Calculated properties

At the hybrid DFT (HSE06) level, a (10-10)-oriented surface of sodium azide (NaN3) in R-3m (slab thickness = 8.4 Å) shows an ionization potential (IP) of 4.89 eV.
According to vdW-DF3-opt1, a (010)-oriented surface of YScO4 in Cm (slab thickness = 7.1 Å) has an ionization potential (IP) of 4.51 eV.
At the r²SCAN+D3(BJ)-ATM level, a (110)-oriented surface of Sr2Sn3O8 in C2/m (slab thickness = 16.7 Å) shows an ionization potential (IP) of 5.70 eV.
According to DFT-PBEsol, a (010)-oriented surface of InAl2As3 in Cc (slab thickness = 18.5 Å) has an ionization potential (IP) of 5.19 eV.
According to r²SCAN+D3(BJ), an atomically thin sheet of gallium(II) sulfide (GaS) in C2/m (1 layer thick) has an ionization potential (IP) of 6.20 eV. As measured, GaS (P63/mmc) has an ionisation energy of 6.5 eV (ultraviolet photoemission in ultrahigh vacuum).
According to r²SCAN+SOC, a (010)-oriented surface of Li2TlCl3 in Immm (slab thickness = 5.1 Å) has an ionization potential (IP) of 7.17 eV.
At the r²SCAN+rVV10 level, a (100)-oriented surface of Pb3SSeTe in C2/m (slab thickness = 13.0 Å) shows an ionization potential (IP) of 4.53 eV.
According to DFT (r2SCAN), a film with its surfaces parallel to the (11-20) planes of Ga3AlPSb3 (about 8 Å thick, orientation given in the ordered crystal's axes, with bismuth in place of the outermost antimony) has an ionization potential (IP) of 4.68 eV.
At the DFT (r2SCAN) level, a (11-20)-oriented surface of B2NP in R3m (slab thickness = 7.3 Å) shows an ionization potential (IP) of 5.33 eV.
At the HISS level, the (100) surface of In4PAs3 in Pmn21 (4.3 Å film) shows an ionization potential (IP) of 5.83 eV.
According to hybrid DFT (HSE06), the (101) surface of MnFe2F8 in I-42m (4.3 Å film) (remark: not the ground state) has an ionization potential (IP) of 8.93 eV.
At the HSE03 level, a (10-11)-oriented surface of SrAs2O6 in P63/mcm (slab thickness = 7.9 Å) shows an ionization potential (IP) of 8.03 eV.